When ordered Ge<sub>0.5</sub>Si<sub>0.5</sub>O<sub>2</sub> (P2<sub>1</sub>, no. 4) is calculated with PBE, the cell volume per atom is 16 Å3/atom.
We ran PET-OMAD-S (machine-learned potential) on HfTiO4 (I41/amd) and found that its cell volume per atom is 12 Å3/atom.
When Sn2SSe3 (Pm) is calculated with PBE+D3(BJ), the cell volume per atom is 25 Å3/atom.
We ran r²SCAN on HfRu (R-3m) and found that its cell volume per atom is 17 Å3/atom. In experiments on HfRu (Pm-3m), the volume is 16.77 Å³/atom (diffraction).